First-principles data

crystal, symmetry, system, functional, remark, result, experiment
tetragonal ReCr2O6, P42/mnm, "(100) facet, 9.0 Å thick", TASK, -, magnetic moment 0.78 μB/atom, -
orthorhombic BaMgAl2Si, Imm2, "neutral vacancy on the Al sublattice (4-fold site), 25-atom simulation cell", HSE06, -, average DOS within approximately ±0.4 eV of the Fermi level 0.274 states/eV per atom, -
tetragonal MgHgZn2Te4, I-4, -, r²SCAN, -, cell volume per atom 31.4 Å³ per atom, -
InAl4N5, Imm2, "neutral In-on-Al antisite (site 1 of 2), 50-atom cell", HSE06, -, calculated largest energy gap near the Fermi level 3.329 eV; calculated gap between the highest occupied and lowest unoccupied levels 3.329 eV, "Al0.8In0.2N (alloy, P63mc): band gap = 4.24 eV (film, along c, 300 K, spectroscopic ellipsometry)"
orthorhombic Fe2BiSbO8, Immm, -, LDA, not the ground state, magnetic moment 0.72 μB/atom, -
WSTe, -, freestanding sheet, HSE06, -, calculated largest energy gap near the Fermi level 1.716 eV; calculated gap between the highest occupied and lowest unoccupied levels 1.716 eV, -
cubic Ir3InB, Pm-3m, "neutral vacancy on the In sublattice, 40-atom cell, μi = μi(pure element)", HSE06, doubtful: it includes the strain energy of another functional's geometry, E_f 3.12 eV, -
orthorhombic Ba2Au4AgZn3, C222, "In at the Zn position (4-fold site), 1 in every 9 substituted", PBEsol, -, average DOS within approximately ±0.4 eV of the Fermi level 0.433 states/eV per atom, -
SiGeS4, P21, -, LDA, -, compression modulus 21 GPa, -
monoclinic Ta5MoIr6, Cm, middle dopant–dopant configuration, PBEsol, -, average DOS within approximately ±0.4 eV of the Fermi level 0.724 states/eV per atom, -
TiPdSi, Pnma, "(001) surface, 14.7 Å film", r²SCAN, -, work function 3.93 eV, -
trigonal W3MoS3Se5, P3m1, "neutral vacancy on the S sublattice (site 3 of 3), 36-atom cell, μi = μi(pure element)", SevenNet-l3i5+D3(BJ) (machine-learned potential), -, E_f 3.38 eV, -
monoclinic Sr3Tl6AsP5, Cm, -, r²SCAN, -, crystal density 6.722 g/cm^3; average nearest-neighbour interatomic distance 2.791 Å; lattice parameter along the a axis 7.371 Å; lattice parameter b 12.77 Å; unit cell dimension c 9.352 Å; conventional unit cell angle β 105.2 degrees, -
Ni5Cu2, C2/m, -, v2-sregTM, -, magnetic moment 0.38 μB/atom, -
monoclinic Ta6VMo5C2N6, Cm, close dopant pair, r2SCAN+D3(BJ)-ATM, doubtful: the reference from which the result counts may be unsound, energy of the pair relative to the two isolated defects -0.743 eV, -
YCrPt6, P4/mmm, -, HSE06, "doubtful: the run may have ended in a false, metastable or unconverged electronic or spin state", average DOS within approximately ±0.4 eV of the Fermi level 0.618 states/eV per atom; spin polarization P close to the Fermi level 39.10 %; maximum site-projected spin moment 3.443 μ_B, -
KNa2VO4, I-42m, "Hg substituting for Na, 1 in 8", r²SCAN, -, lattice parameter along the a axis 5.777 Å; unit cell dimension c 7.328 Å; avg. dopant–NN distance (4 neighbors) 2.490 Å; volume change per atom 2.457 %, -
cubic VMo, Fd-3m, "(110) facet, 4.3 Å thick", PET-OMAD-S (machine-learned potential), -, surface energy 2.81 J/m2, -
Co5NiSe8, I-4m2, "neutral Se vacancy (next to 4 Co), 28-atom cell", PBEsol, -, average DOS within approximately ±0.4 eV of the Fermi level 0.683 states/eV per atom; spin polarization P close to the Fermi level -8.38 %; net spin magnetic moment per cell 2.375 μ_B; maximum site-projected spin moment 1.447 μ_B, -
monoclinic Pb3CdSeTe3, Cm, "(010) facet, 8.8 Å thick", HISS, -, electron affinity (EA) 3.87 eV, -
tetragonal ZrPdAg, I4mm, "(100) facet, 8.7 Å thick", r²SCAN, -, surface energy 2.03 J/m2, -
monoclinic CaZnP, C2/m, "(001) facet, 12.5 Å thick", LDA+U, doubtful: it includes the strain energy of another functional's geometry, surface energy 0.61 J/m2, -
monoclinic Ga6P3As2Sb, Cm, "neutral vacancy on the As sublattice (site 1 of 2), 36-atom cell, μi = μi(pure element)", mBEEF, doubtful: it includes the strain energy of another functional's geometry, E_f 2.99 eV, -
tetragonal BaPtGaSn2, I4mm, "Y at the Ba position, 1 in every 5 substituted", PBEsol, -, energy of substitution 0.62 eV, -
α′-Ga2S3, Cc, "Cd at the Ga position (site 2 of 2), 1 in every 12 substituted", r²SCAN, -, lattice parameter along the a axis 11.34 Å; lattice parameter b 6.510 Å; unit cell dimension c 7.013 Å; avg. dopant–NN distance (4 neighbors) 2.509 Å; volume change per atom 1.541 %, -
tetragonal LaRu2Ge2, I4/mmm, "(100) facet, 6.4 Å thick", TM, -, calculated E_gap 0.00 eV, -
monoclinic Ga5Al3P2As6, Pm, "neutral Ga-on-P antisite (next to 2 Al and 2 Ga), 32-atom cell, μi = μi(pure element)", optPBE-vdW, doubtful: it includes the strain energy of another functional's geometry, E_f 2.59 eV, -
Sc8Se6Te5S, Pm, -, HSE06+D3, -, calculated E_gap 1.18 eV, -
beta2-Na2ThF6, -, -, HSE06, -, calculated minimum vertical band gap 9.104 eV, -
trigonal Mo7CrN8, P3m1, "In at the Mo position (site 3 of 3), 1 in every 14 substituted", r2SCAN+rVV10, -, average DOS within approximately ±0.4 eV of the Fermi level 0.376 states/eV per atom; spin polarization P close to the Fermi level -10.98 %; net spin magnetic moment per cell 3.603 μ_B; maximum site-projected spin moment 2.055 μ_B, -
orthorhombic Ti6Ru5Ir, Immm, "Hf at the Ti position (next to 2 Ir and 6 Ru), 1 in every 12 substituted", r2SCAN+rVV10, doubtful: it includes the strain energy of another functional's geometry, energy of substitution 0.24 eV, -
Sb2STe2, -, sheet, HLE16, doubtful, electron affinity (EA) 5.67 eV, -